Simulation summary

[CAM-B3LYP] delafossite AgInO2 (space group #166), on the r2SCAN structure: calculated Eg = 4.7 eV [observed: band gap 2.05 eV (3-layer polytype, powder, diffuse reflectance)]
[G₀W₀@HSE06] SbSeI (space group #62), on the r2SCAN+rVV10 structure: calculated Eg = 2.3 eV [observed: band gap 1.61 eV (SbSI type)]
[HSE06, corrected for spin-orbit coupling] NaYTe4O10 (space group #133): calculated Eg = 4.5 eV
[r²SCAN0] LuCd4O(BO3)3 (space group #8), on the r2SCAN structure: calculated Eg = 4.8 eV
[revPBE] hexagonal GeO2: calculated Eg = 3.2 eV [observed: band gap 6.6 eV (hexagonal, quartz type)]
[G₀W₀@PBE] cubic diamond (C), on the r2SCAN structure: calculated Eg = 5.6 eV [observed: band gap 5.5 eV (diamond, 300 K)]
[r²SCANh] orthorhombic IrSi: calculated Eg = 0.0 eV
[G₀W₀@r²SCAN] spinel Er2CdS4, on the r2SCAN structure (remark: 4f levels left out): calculated Eg = 2.7 eV [observed: optical gap 1.8 eV (spinel, approximate, optical absorption)]